DFT results

Q: What does SevenNet-l3i5 (machine-learned potential) give for PuGa2 (space group P6/mmm) (+1.5% biaxial strain in the (11-20) plane)?
A: The ΔE vs. the undeformed cell is 4.693 meV/atom and the average in-plane stress (σxx + σyy)/2 (tensile > 0) is 2.356 GPa.

Task: estimate the PET-MAD-S 1.6 (machine-learned potential) result for Au1 Mg1 Rb1 Te2 (space group No. 119).
Answer: formation enthalpy -0.88 eV per atom

Q: What does GGA-PBEsol give for Ga1 Na1 O4 Pb2 (space group No. 121) (constrained to the NaCd₂GaO₄ lattice)?
A: The average nearest-neighbor distance is 1.988 angstrom and the average Pb-site bond length (4 nearest neighbors) is 2.298 angstrom.

Q: What does optB86b-vdW give for Cr1 N5 Ti3 V1 (space group No. 160)?
A: The magnetization M is 0.20 μ_B/atom.

Q: What does HSEsol give for Al1 S3 Y4 (space group No. 139) (constrained to the Y₄InS₃ lattice)?
A: The density of states N(E) averaged over approximately EF ± 0.2 eV is 0.221 states/eV per atom, the Hill shear modulus is 51.16 GPa, the modulus of elasticity (Hill average) is 124.8 GPa, the C11 is 178.5 GPa, the C12 is 21.28 GPa and the C13 is 19.60 GPa.

Task: estimate the r²SCAN result for SnTa2Se4 (space group C2/m).
Answer: density of states N(E) averaged over approximately EF ± 0.2 eV 0.389 states/eV per atom

Task: estimate the r²SCAN result for Cd1 Pb1 Se4 Zn1 (space group No. 82).
Answer: directionally averaged hole effective mass (harmonic mean) 0.210 m_0

Task: estimate the GW (G₀W₀@r²SCAN) result for Na2La2SbCl5 (space group I4/mmm).
Answer: calculated lowest direct band-gap energy E_dir 0.648 eV

Task: estimate the r²SCAN result for Ag1 Ga2 Li1 Se8 Sn2 (space group No. 44).
Answer: conduction-band effective mass 0.14 m_0

Q: What does r²SCAN give for As2 Ga3 N1 (space group No. 156) (constrained to the Ga₃NP₂ lattice)?
A: The density of states N(E) averaged over approximately EF ± 0.4 eV is 0.064 states/eV per atom.

In experiments on ZnS (P63mc), the volume is 19.81 Å³/atom (diffraction).
Task: estimate the HSE result for wurtzite ZnS.
Answer: cell volume per atom 20.0 Å³/atom

Q: What does HSE06+D3(BJ) give for C₂₀H₁₆Cl₄Cu₄N₄ (space group No. 2)?
A: The calculated lowest direct band-gap energy E_dir is 2.688 eV.

Q: What does HISS give for Cu2 Ta1 W3 (space group No. 65) (ε = +3% along [010], all other strain components zero)?
A: The density of states N(E) averaged over approximately EF ± 0.2 eV is 0.578 states/eV per atom, the ΔE vs. the undeformed cell is 15.23 meV/atom and the uniaxial stress (tension positive) is 10.56 GPa.

In the lab, Al1 Pd2 Sr2 (Fdd2) shows a = 10.415, b = 15.582, c = 6.044 Å (293 K, diffraction, on the paper's own axes).
Q: What does r²SCAN give for Al1 Pd2 Sr2 (space group No. 43) ((001) biaxial strain, ε = +2%)?
A: The cell length a is 10.62 angstrom, the lattice constant b is 16.01 angstrom, the unit-cell parameter c is 5.942 angstrom, the density is 5.455 g cm⁻³, the average nearest-neighbor distance is 2.805 angstrom and the smallest first-neighbour distance of palladium is 2.581 angstrom.

Q: What does EAM (force field) give for Co4 Cu3 (space group No. 139)?
A: The Hill shear modulus is 59.03 GPa, the modulus of elasticity (Hill average) is 155.6 GPa, the C11 is 252.3 GPa, the C12 is 59.98 GPa, the C13 is 120.0 GPa and the C33 is 179.8 GPa.

Q: What does rVV10 give for Al4 Co1 Ni1 Ru2 (space group No. 99) (remark: doubtful: it includes the strain energy of another functional's geometry)?
A: The formation enthalpy is -0.62 eV per atom.